Computed values

PBE+SOC predicts that ZrSeTe (P3m1) has an electronic density of states near the Fermi level (within about 0.2 eV) of 0.274 states/eV per atom and an average band velocity magnitude at EF of 4.168 10⁵ m/s. PBE+D3(BJ) predicts that an isolated sheet of InPN2 (P3m1) (1 layer) has an electronic density of states near the Fermi level (within about 0.2 eV) of 0.217 states/eV per atom. r²SCAN predicts that the (010) surface plane of nisbite (NiSb2) (12.5 Å film) has an electronic density of states near the Fermi level (within about 0.2 eV) of 0.505 states/eV per atom. LDA gives ThRhSi3(100) surface (I4mm) (8.5 Å film) (remark: doubtful) an electronic density of states near the Fermi level (within about 0.2 eV) of 0.304 states/eV per atom. r²SCAN gives WCu5(10-10) surface (P6_322) (3.9 Å film) an electronic density of states near the Fermi level (within about 0.2 eV) of 0.500 states/eV per atom. GGA-PBE gives HfSi2(100) surface (Fddd) (3.8 Å film) an electronic density of states near the Fermi level (within about 0.2 eV) of 0.514 states/eV per atom. optB86b-vdW gives the (001) surface of pyrite-type SiP2 (Pa-3) (8.5 Å film) an electronic density of states near the Fermi level (within about 0.2 eV) of 0.082 states/eV per atom. r²SCAN gives the (111) surface of Al (Fm-3m) (9.2 Å film) an electronic density of states near the Fermi level (within about 0.2 eV) of 0.435 states/eV per atom. LDA predicts that a (010) film of Ti2SiGe (about 7 Å thick (on the ordered crystal's own axes), with Pt for the outermost Ge) (remark: doubtful) has an electronic density of states near the Fermi level (within about 0.2 eV) of 0.931 states/eV per atom. GGA-PBEsol predicts that Ti2ZrCN2(11-20) surface (P3m1) (7.7 Å film) has an electronic density of states near the Fermi level (within about 0.2 eV) of 0.376 states/eV per atom. GGA-PBEsol predicts that a (11-20)-oriented slab of Hf (about 10 Å thick, with Nb for the outermost Hf) has an electronic density of states near the Fermi level (within about 0.2 eV) of 1.762 states/eV per atom. GGA-PBE gives HfTiVN3(11-20) surface (P3m1) (9.2 Å film) (remark: doubtful) an electronic density of states near the Fermi level (within about 0.2 eV) of 0.512 states/eV per atom. GGA-PBEsol predicts that Rh(311) surface (9.1 Å film) has an electronic density of states near the Fermi level (within about 0.2 eV) of 1.487 states/eV per atom. WC gives the (11-20) surface of NaMoO2 (R-3m) (8.5 Å film) an electronic density of states near the Fermi level (within about 0.2 eV) of 0.366 states/eV per atom. GGA-PBE predicts that BaSi(001) surface (Cmcm) (8.3 Å film) has an electronic density of states near the Fermi level (within about 0.2 eV) of 0.939 states/eV per atom. GGA-PBEsol predicts that ω-Ti(0001) surface (9.3 Å film) has an electronic density of states near the Fermi level (within about 0.2 eV) of 1.081 states/eV per atom. vdW-DF2 predicts that CoCuGe2(100) surface (Pmn2_1) (7.0 Å film) has an electronic density of states near the Fermi level (within about 0.2 eV) of 0.677 states/eV per atom. PBEsol+D3 gives HgSnSe3 (P3m1) an electronic density of states near the Fermi level (within about 0.2 eV) of 0.520 states/eV per atom. GGA-PBEsol predicts that the (001) surface of In (Im-3m) (11.2 Å film) (remark: doubtful) has an electronic density of states near the Fermi level (within about 0.2 eV) of 0.495 states/eV per atom. GGA-PBE gives Fe2CoAu(110) surface (Pmmm) (4.3 Å film) an electronic density of states near the Fermi level (within about 0.2 eV) of 1.081 states/eV per atom and a largest local spin magnetic moment μ_spin of 2.843 Bohr magnetons. GGA-PBE predicts that Cu3Au-type PtNi3(111) surface (4.2 Å film) has an electronic density of states near the Fermi level (within about 0.2 eV) of 1.797 states/eV per atom, a spin polarization near EF of -77.93 % and a largest local spin magnetic moment μ_spin of 0.795 Bohr magnetons. r²SCAN predicts that Pt3Se4Te2 (P3m1) has an electronic density of states near the Fermi level (within about 0.2 eV) of 0.286 states/eV per atom. AM05 gives Ni2MnIn (Fm-3m) an electronic density of states near the Fermi level (within about 0.2 eV) of 0.691 states/eV per atom, an average band velocity magnitude at EF of 4.643 10⁵ m/s, a spin polarization near EF of -33.73 % and a largest local spin magnetic moment μ_spin of 3.550 Bohr magnetons. In the lab, Ni2MnIn (Fm-3m) shows an ordered moment of 3.7 μB (for Mn, 15 K, XMCD). LDA predicts that HfTaC2(11-20) surface (R-3m) (6.3 Å film) (remark: doubtful) has an electronic density of states near the Fermi level (within about 0.2 eV) of 0.439 states/eV per atom.